Computed values

cubic Laves phase LaAl2 (space group Fd-3m) by DFT (PBEsol) => volume 21.8 Å³/atom
wurtzite GaN (space group P63mc), -3% uniaxial strain along [0001] by DFT (PBEsol) => volume 11.2 Å³/atom; vs experiment: unstrained GaN (P63mc): volume = 11.52 Å³/atom (diffraction)
hexagonal LiO (space group P63/mmc), at 4.5 GPa by DFT (PBE) => volume 7.8 Å³/atom; vs experiment: LiO (P63/mmc) at ambient pressure: volume = 8.37 Å³/atom (diffraction)
BaCd3O4 (barium cadmium oxide) (space group Pm-3m) by PBE+D3 => volume 16.0 Å³/atom
W-Re compound WRe (space group Pm-3m) by DFT (LDA) => volume 14.9 Å³/atom
TaN (tantalum nitride) (space group P-62m), at 3 GPa by DFT (PBEsol) => volume 11.1 Å³/atom; vs experiment: TaN (P-62m) at ambient pressure: volume = 11.34 Å³/atom (diffraction)
wurtzite ZnO (space group P63mc) by DFT (PBE) => volume 12.4 Å³/atom; vs experiment: volume = 11.90 Å³/atom (293 K, diffraction)
Sr2TeS (space group P4/mmm) by PET-OMAD-S (machine-learned potential) => volume 31.6 Å³/atom
rock salt CdO, at 6 GPa by DFT (PBE) => volume 13.2 Å³/atom; vs experiment: CdO (Fm-3m) at ambient pressure: volume = 12.95 Å³/atom (diffraction)
Ti2MoCN2 (space group P3m1) by DFT (PBEsol) => volume 9.6 Å³/atom
A15 Mo3Ge (space group Pm-3n) by DFT (PBEsol) => volume 14.8 Å³/atom
InBNP (space group P3m1) by DFT (r2SCAN) => volume 13.9 Å³/atom